At the GGA-PBEsol level, La3ScCo4Te4 (P-43m) (remark: doubtful: it includes the strain energy of another functional's geometry) shows an enthalpy of formation of -0.72 eV atom⁻¹.

According to PET-MAD-S 1.6 (machine-learned potential), SnSi3C2Ge2 (Pm) has an enthalpy of formation of 0.33 eV atom⁻¹.

At the GGA-PBEsol level, cubic B4SbAs3 (P-43m) shows an enthalpy of formation of 0.12 eV atom⁻¹.

At the DFT-LDA level, a sheet of InGaSe2 (R3m) (1 layer) shows an enthalpy of formation of -0.47 eV atom⁻¹.

In experiments on CsH2PO4 (P21/m), the formation enthalpy is -374 kcal/mol (298 K). According to r2SCAN meta-GGA, CsH2PO4 (P21/m) has an enthalpy of formation of -1.96 eV atom⁻¹.

At the GGA-PBEsol level, Ti2NbN3 (I4/mmm) shows an enthalpy of formation of -1.70 eV atom⁻¹.

At the GGA-PBE level, monoclinic In4GaSb5 (Cm) shows an enthalpy of formation of -0.12 eV atom⁻¹.

At the GGA-PBE level, orthorhombic Co2Ni3CuAl6 (Pmm2) (remark: doubtful: it includes the strain energy of another functional's geometry) shows an enthalpy of formation of -0.53 eV atom⁻¹.

At the GGA-PBE level, PdPt3Ge2Si2 (Pm) shows an enthalpy of formation of -0.54 eV atom⁻¹.

At the GGA-PBE level, orthorhombic TiVWN3 (Amm2) shows an enthalpy of formation of -1.03 eV atom⁻¹.

Experimentally, TiSi (Pnma) has a formation enthalpy of -145 kJ/mol (direct reaction calorimetry). At the SevenNet-0 (machine-learned potential) level, FeB-type TiSi (Pnma) shows an enthalpy of formation of -0.81 eV atom⁻¹.

According to r2SCAN meta-GGA, InGa3As3Sb (Cm) (remark: doubtful: it includes the strain energy of another functional's geometry) has an enthalpy of formation of -0.35 eV atom⁻¹.

According to r2SCAN meta-GGA, monoclinic Sn3PbSi4C5Ge3 (Pm) has an enthalpy of formation of 0.50 eV atom⁻¹.

According to MACE-MPA-0 (machine-learned potential), hexagonal Hf3Rh3Si2Ge (P-6) has an enthalpy of formation of -1.00 eV atom⁻¹.

At the r2SCAN meta-GGA level, monoclinic Fe2NiC (Cc) (remark: doubtful: it includes the strain energy of another functional's geometry) shows an enthalpy of formation of 0.17 eV atom⁻¹.

According to MACE-MPA-0+D3(BJ) (machine-learned potential), rhombohedral Zn2HfGeO6 (R3) has an enthalpy of formation of -2.28 eV atom⁻¹.

In experiments on Al2SiO5 (Pnnm), the formation enthalpy is -2591.3 kJ/mol (andalusite, 298 K). At the LAK level, Al2SiO5 (Pnnm) (remark: doubtful: it includes the strain energy of another functional's geometry) shows an enthalpy of formation of -3.25 eV atom⁻¹.

At the PBE+D3(BJ) level, hexagonal Ga2SeS (P-6m2) shows an enthalpy of formation of -0.64 eV atom⁻¹.

At the MS2 level, monoclinic TaVP2O10 (Cm) (remark: doubtful: it includes the strain energy of another functional's geometry) shows an enthalpy of formation of -2.42 eV atom⁻¹.

According to MACE-MPA-0 (machine-learned potential), hexagonal Mn3Co3As2P (P-6) has an enthalpy of formation of -0.39 eV atom⁻¹.

According to SevenNet-0 (machine-learned potential), rhombohedral AlBiO3 (R-3) has an enthalpy of formation of -2.09 eV atom⁻¹.

At the GGA-PBEsol level, tetragonal SrCaTi2O6 (I-42m) shows an enthalpy of formation of -3.27 eV atom⁻¹.

At the WC level, Ni3Ga4 (C2/m) (remark: doubtful: it includes the strain energy of another functional's geometry) shows an enthalpy of formation of -0.31 eV atom⁻¹.

According to GGA-PBEsol, Sc3GaO6 (R3) has an enthalpy of formation of -3.12 eV atom⁻¹.